{"compound": "trigonal C2Hf3NbSi2", "space_group": "P3m1, No. 156", "system": "+1.5% uniaxial strain along [1-100]", "method": "DFT (r2SCAN)", "length of lattice vector a [angstrom]": 3.278, "c lattice constant [angstrom]": 13.09, "mass density [g/cm^3]": 9.759, "average nearest-neighbor distance [angstrom]": 2.374, "min. Si–1NN distance [angstrom]": 2.692, "maximum first-shell bond length around silicon [angstrom]": 2.787}
{"compound": "Al2NP", "space_group": "R3m", "system": "at 2 GPa", "method": "DFT (r2SCAN)", "length of lattice vector a [angstrom]": 3.437, "c lattice constant [angstrom]": 17.29, "mass density [g/cm^3]": 2.786, "average nearest-neighbor distance [angstrom]": 2.016, "min. P–1NN distance [angstrom]": 2.235, "maximum first-shell bond length around phosphorus [angstrom]": 2.325}
{"compound": "cubic O3PbSn", "space_group": "Fd-3m, No. 227", "method": "DFT (r2SCAN)", "length of lattice vector a [angstrom]": 10.62, "mass density [g/cm^3]": 8.290, "average nearest-neighbor distance [angstrom]": 2.170, "min. O–1NN distance [angstrom]": 2.061, "maximum first-shell bond length around oxygen [angstrom]": 2.061, "experiment": "a = 10.719 Å (diffraction); O3PbSn (phase not stated): density 8.1 g/cm³"}
{"compound": "51R-SiC", "space_group": "R3m", "system": "+3.6% uniaxial strain along [0001]", "method": "DFT (r2SCAN)", "length of lattice vector a [angstrom]": 3.071, "c lattice constant [angstrom]": 133.0, "mass density [g/cm^3]": 3.127, "average nearest-neighbor distance [angstrom]": 1.893, "min. Si–1NN distance [angstrom]": 1.892, "maximum first-shell bond length around silicon [angstrom]": 1.950, "experiment": "unstrained SiC (51R, R3m): a = 3.08, c = 129 Å, density 3.218 g/cm³ (300 K)"}
{"compound": "hexagonal GeNiTi", "space_group": "P-62m, No. 189", "system": "at 20 GPa", "method": "DFT (r2SCAN)", "length of lattice vector a [angstrom]": 6.013, "c lattice constant [angstrom]": 3.587, "mass density [g/cm^3]": 7.949, "average nearest-neighbor distance [angstrom]": 2.385, "min. Ni–1NN distance [angstrom]": 2.305, "maximum first-shell bond length around nickel [angstrom]": 2.851, "experiment": "GeNiTi (NiTiSi type, Pnma) at ambient pressure: density 7.11 g/cm³ (293 K, X-ray density, X-ray diffraction)"}
{"compound": "In4Te3", "space_group": "Pnnm", "system": "-1.5% biaxial strain in the (100) plane", "method": "DFT (r2SCAN)", "length of lattice vector a [angstrom]": 13.08, "lattice parameter b [angstrom]": 15.76, "c lattice constant [angstrom]": 4.404, "mass density [g/cm^3]": 6.159, "average nearest-neighbor distance [angstrom]": 2.883, "min. In–1NN distance [angstrom]": 2.789, "experiment": "In4Te3 (Pnnm): a = 12.749 Å (single crystal, single-crystal X-ray diffraction, on the paper's own axes)"}
{"compound": "rhombohedral O12Sc6W", "space_group": "R-3, No. 148", "method": "DFT (r2SCAN)", "length of lattice vector a [angstrom]": 9.269, "c lattice constant [angstrom]": 8.753, "mass density [g/cm^3]": 4.938, "average nearest-neighbor distance [angstrom]": 2.000, "min. O–1NN distance [angstrom]": 1.927, "maximum first-shell bond length around oxygen [angstrom]": 2.217, "experiment": "a = 9.321, c = 8.82 Å (diffraction)"}
{"compound": "In3GaP3Sb", "space_group": "Cm", "system": "+3% uniaxial strain along [010]", "method": "DFT (r2SCAN)", "length of lattice vector a [angstrom]": 13.89, "lattice parameter b [angstrom]": 4.326, "c lattice constant [angstrom]": 7.240, "mass density [g/cm^3]": 4.882, "average nearest-neighbor distance [angstrom]": 2.523, "min. P–1NN distance [angstrom]": 2.384}
{"compound": "1T-S2V", "method": "r2SCAN+D3(BJ)", "length of lattice vector a [angstrom]": 3.177, "c lattice constant [angstrom]": 5.778, "mass density [g/cm^3]": 3.784, "average nearest-neighbor distance [angstrom]": 2.335, "min. V–1NN distance [angstrom]": 2.335, "maximum first-shell bond length around vanadium [angstrom]": 2.335, "experiment": "a = 3.29, c = 5.66 Å (octahedral, metal-rich sample)"}
{"compound": "Y4Co2Sn5", "space_group": "C2/m", "system": "-1% biaxial strain in the (010) plane", "method": "DFT (r2SCAN)", "length of lattice vector a [angstrom]": 13.67, "lattice parameter b [angstrom]": 4.460, "c lattice constant [angstrom]": 10.47, "mass density [g/cm^3]": 7.035, "average nearest-neighbor distance [angstrom]": 2.734, "min. Y–1NN distance [angstrom]": 3.053}
{"compound": "rhombohedral Al3Ga2In2Sb7", "space_group": "R3m, No. 160", "method": "DFT (r2SCAN)", "length of lattice vector a [angstrom]": 4.436, "c lattice constant [angstrom]": 76.21, "mass density [g/cm^3]": 4.995, "average nearest-neighbor distance [angstrom]": 2.688}
{"compound": "NaSr2Fe2N3", "space_group": "C2/c", "system": "-3% uniaxial strain along [100]", "method": "DFT (r2SCAN)", "length of lattice vector a [angstrom]": 6.308, "lattice parameter b [angstrom]": 11.47, "c lattice constant [angstrom]": 7.153, "mass density [g/cm^3]": 4.516, "average nearest-neighbor distance [angstrom]": 2.113, "min. Fe–1NN distance [angstrom]": 1.861}
{"compound": "tetragonal NiPd2", "space_group": "I4/mmm, No. 139", "system": "spins alternating (001) planes", "method": "DFT (PBEsol)", "length of lattice vector a [angstrom]": 2.716, "c lattice constant [angstrom]": 10.79, "mass density [g/cm^3]": 11.32, "average nearest-neighbor distance [angstrom]": 2.563}
{"compound": "tetragonal CoGeLa", "space_group": "P4/nmm, No. 129", "system": "spins ferromagnetic", "method": "DFT (PBEsol)", "length of lattice vector a [angstrom]": 4.120, "c lattice constant [angstrom]": 7.004, "mass density [g/cm^3]": 7.556, "average nearest-neighbor distance [angstrom]": 2.596, "experiment": "CoGeLa (P4/nmm): a = 4.194, c = 7.028 Å (diffraction)"}
{"compound": "hexagonal AsAuCa", "space_group": "P-6m2, No. 187", "system": "+2.4% uniaxial strain along [1-100]", "method": "DFT (r2SCAN)", "length of lattice vector a [angstrom]": 4.425, "c lattice constant [angstrom]": 4.143, "mass density [g/cm^3]": 7.519, "average nearest-neighbor distance [angstrom]": 2.761, "min. Au–1NN distance [angstrom]": 2.526, "maximum first-shell bond length around gold [angstrom]": 2.535}
{"compound": "CsRbOsO4", "space_group": "I-4", "method": "DFT (PBEsol)", "length of lattice vector a [angstrom]": 6.631, "c lattice constant [angstrom]": 8.380, "mass density [g/cm^3]": 4.259, "average nearest-neighbor distance [angstrom]": 2.104}
{"compound": "orthorhombic Co5Fe5NiPt", "space_group": "Imm2, No. 44", "system": "+1% biaxial strain in the (001) plane", "method": "DFT (PBEsol)", "length of lattice vector a [angstrom]": 3.948, "lattice parameter b [angstrom]": 3.952, "c lattice constant [angstrom]": 17.46, "mass density [g/cm^3]": 10.09, "average nearest-neighbor distance [angstrom]": 2.413, "min. Pt–1NN distance [angstrom]": 2.548}
{"compound": "tetragonal CdPb3Se4", "space_group": "P4/mmm, No. 123", "system": "-3% uniaxial strain along [110]", "method": "DFT (r2SCAN)", "length of lattice vector a [angstrom]": 4.258, "c lattice constant [angstrom]": 12.09, "mass density [g/cm^3]": 7.958, "average nearest-neighbor distance [angstrom]": 2.905, "min. Cd–1NN distance [angstrom]": 2.835, "maximum first-shell bond length around cadmium [angstrom]": 3.061}
{"compound": "tetragonal Co8Ti", "space_group": "I4/mmm, No. 139", "system": "-2.4% uniaxial strain along [001]", "method": "DFT (PBEsol)", "length of lattice vector a [angstrom]": 7.507, "c lattice constant [angstrom]": 3.412, "mass density [g/cm^3]": 8.970, "average nearest-neighbor distance [angstrom]": 2.399, "min. Ti–1NN distance [angstrom]": 2.508, "maximum first-shell bond length around titanium [angstrom]": 2.548}
{"compound": "trigonal HfSe6TiV", "space_group": "P3m1, No. 156", "method": "r2SCAN+D3(BJ)", "length of lattice vector a [angstrom]": 3.585, "c lattice constant [angstrom]": 18.09, "mass density [g/cm^3]": 6.194, "average nearest-neighbor distance [angstrom]": 2.572}
{"compound": "orthorhombic Mo2Si4TaTi", "space_group": "Pmm2, No. 25", "system": "+1.2% biaxial strain in the (100) plane", "method": "DFT (r2SCAN)", "length of lattice vector a [angstrom]": 3.083, "lattice parameter b [angstrom]": 8.054, "c lattice constant [angstrom]": 4.842, "mass density [g/cm^3]": 7.362, "average nearest-neighbor distance [angstrom]": 2.603, "min. Si–1NN distance [angstrom]": 2.569}
{"compound": "monoclinic Cl4Nb", "space_group": "C2/m, No. 12", "method": "r2SCAN+rVV10", "length of lattice vector a [angstrom]": 11.67, "lattice parameter b [angstrom]": 6.792, "c lattice constant [angstrom]": 8.142, "mass density [g/cm^3]": 3.243, "average nearest-neighbor distance [angstrom]": 2.375, "∠(a, c) of the conventional cell [°]": 131.9, "experiment": "b = 6.823 Å (X-ray diffraction, on the paper's own axes), density 3.2 g/cm³ (monoclinic, 298 K)"}
{"compound": "trigonal Al2LuO6Y", "space_group": "P-3m1, No. 164", "system": "+2% uniaxial strain along [1-100]", "method": "DFT (r2SCAN)", "length of lattice vector a [angstrom]": 3.462, "c lattice constant [angstrom]": 11.34, "mass density [g/cm^3]": 5.910, "average nearest-neighbor distance [angstrom]": 1.923, "min. Al–1NN distance [angstrom]": 1.803, "maximum first-shell bond length around aluminum [angstrom]": 2.013}
{"compound": "monoclinic Al2F8Hf", "space_group": "C2/m, No. 12", "system": "-2% biaxial strain in the (010) plane", "method": "hybrid DFT (HSE06)", "length of lattice vector a [angstrom]": 8.247, "lattice parameter b [angstrom]": 6.883, "c lattice constant [angstrom]": 5.072, "mass density [g/cm^3]": 4.435, "average nearest-neighbor distance [angstrom]": 1.910, "min. Hf–1NN distance [angstrom]": 1.977}